* Rb2PbGeBr6 (Pc): DFT-HSE06 calculated minimum vertical gap between the valence and conduction bands 3.50 eV
* tetragonal rubidium silver oxide RbAgO (I4/mmm): DFT-HSE06 calculated minimum vertical gap between the valence and conduction bands 2.85 eV
* trigonal K2SeF6 (P-3m1): DFT-HSE06 calculated minimum vertical gap between the valence and conduction bands 5.74 eV
* RbAuCrO4 (Cmcm): DFT-HSE06 calculated minimum vertical gap between the valence and conduction bands 2.19 eV
* hexagonal Li3P: r²SCAN+rVV10 calculated minimum vertical gap between the valence and conduction bands 2.50 eV
* Hf2(CN2)N2 (P-3m1): DFT-HSE06 calculated minimum vertical gap between the valence and conduction bands 3.87 eV
* Cu3PS4 (Pmn21): DFT-HSE06 calculated minimum vertical gap between the valence and conduction bands 2.37 eV
* hexagonal PbClF (P-62m): DFT-HSE06 calculated minimum vertical gap between the valence and conduction bands 4.30 eV [experimental value: PbClF (P4/nmm): optical gap 4.59 eV (single crystal, transmission edge)]